| Crystal | Symmetry | System | Functional | Remark | Result | expt. |
|---|---|---|---|---|---|---|
| PtPd5Co2 | I4/mmm, #139 | - | r2SCAN+rVV10 | - | calculated band gap 0.00 eV | - |
| AgLaCs2Br6 | Fm-3m, #225 | - | PBEsol | - | bulk modulus 25 GPa | - |
| Al2In4NSb5 | Pm, #6 | - | mBEEF | doubtful: it includes the strain energy of another functional's geometry | formation energy -0.05 eV/atom | - |
| PdTeO3 | P2_1/m, #11 | -1% biaxial strain in the (001) plane | r2SCAN+rVV10 | - | volume 14.9 Å³/atom | - |
| Al3GaP3Sb | Pmm2, #25 | on the lattice of GaAl3P3As | PBEsol | doubtful | mean electronic relative permittivity 9.892; long-wavelength refractive index (mean over directions) 3.145 | - |
| barium zinc oxide (BaZnO2) | Cmcm, #63 | at 5 GPa | PBEsol | without LO-TO splitting | highest zone-center phonon frequency 668 cm-1 | - |
| Pb2GeS2Se | I4/mmm | - | PET-MAD-S 1.6 (machine-learned potential) | - | bulk modulus 56 GPa | - |
| Al3B2P3As2 | R3m, #160 | +0.75% biaxial strain in the (0001) plane | HSE06 | - | strain normal to the (0001) plane -0.310 % | - |
| RuLaSi3 | I4mm, #107 | - | r2SCAN | - | lattice constant a 4.260 Å; lattice constant c 9.985 Å; density 5.944 g/cm³; mean distance to the nearest neighbour 2.521 Å | a = 4.26, c = 9.938 Å (tetragonal BaNiSn3 type, powder X-ray diffraction) |
| GaIn5S8 | I-4, #82 | - | HSE06 | - | density of states within about 0.4 eV of the Fermi level 0.225 states/eV per atom | - |
| Ca3PBr3 | Pm-3m, #221 | -1.5% uniaxial strain along [001] | LDA | - | volume 26.3 Å³/atom | - |
| tellurium(IV) oxide (TeO2) | P4_2/mbc, #135 | - | rVV10 | - | volume 16.6 Å³/atom | TeO2 (P41212): volume = 14.66 Å³/atom (diffraction) |